vacancy-ordered double perovskite Rb2TiCl6 [Fm-3m] | LDA | V/N: 24.4 Å3/atom; vs experiment: volume 27.13 Å³/atom (diffraction)
WReO$_{6}$ [P4/mmm, tetragonal] | PET-OMat-S (machine-learned potential) | wavenumber of the lowest-lying optical phonon at the Brillouin zone centre (negative if imaginary): 56.50 1/cm